First-principles data

| crystal | space group | case | functional | remark | result | experimental value |
|---|---|---|---|---|---|---|
| trigonal Sn3Si5 | #156 | substitutional gallium on the silicon site (Ga_Si) (site 4 of 5), site fraction 1/20 | GGA-PBE | doubtful: it includes the strain energy of another functional's geometry | substitution energy -0.01 eV | - |
| rhombohedral ZrSeTe | #160 | isolated sheet, layer count 1 | PBE+D3(BJ) | - | theoretical band gap 0.31 eV | - |
| SnSi3 | Fmm2 | (010) surface, 9.6 Å film, hydrogen-capped | GGA-PBE | - | IP 4.52 eV | - |
| Ga2O3 | Pbcn | - | SevenNet-0 (machine-learned potential) | - | E_form -1.80 eV atom⁻¹ | Ga2O3 (C2/m): formation enthalpy = -1100 kJ/mol, or -2.2 eV/atom (298 K) |
| orthorhombic GeS | #62 | isolated sheet, 3-layer-thick film | rev-vdW-DF2 | - | theoretical band gap 1.32 eV | GeS (Pnma): band gap = 1.6 eV (nanostructure, 60 layers, absorption edge) |
| GaAlN2 | P3m1 | - | GGA-PBE | - | lattice parameter a 3.173 Å; c-axis length 15.41 Å | - |
| cubic Ge3N4 | #220 | neutral germanium interstitial (Ge_i), Ge-rich environment, 28 atoms per supercell | PBEsol+D3(BJ) | doubtful: it includes the strain energy of another functional's geometry | E_f 5.89 eV | - |
| ilmenite-type MgGeO3 | - | substitutional silver on the magnesium site (Ag_Mg), site fraction 1/8 | WC | - | net μ_spin per cell 1 Bohr magnetons; maximum spin magnetic moment on a single atom 0.404 Bohr magnetons | - |